Computed values

## MgTaN2 (space group I41/amd)
DFT-HSE06 results
average volume per atom: 10.1 Å^3/atom

## Ag2WSe4 (space group I-42m)
BEEF-vdW results
remark: doubtful: it relaxed to a cell whose proportions differ from the given one's by over 8%
E_f: -0.21 eV atom⁻¹

## 2H-SnS2 (space group P-3m1)
r2SCAN+D3(BJ) results
lattice parameter a: 3.659 Å
length of lattice vector c: 5.955 Å
calculated density: 4.397 g cm⁻³
mean distance to the closest neighbouring atom: 2.569 Å
minimum distance from Sn to any other atom: 2.569 Å
experiment: a = 3.645 Å (CdI2 type (C6)), density 4.5 g/cm³ (berndtite, synthetic)

## AlSb (space group F-43m), +1% biaxial strain in the (111) plane
PET-OMat-S+D3(BJ) (machine-learned potential) results
average volume per atom: 29.6 Å^3/atom
experiment: unstrained AlSb (F-43m): volume 28.86 Å³/atom (diffraction)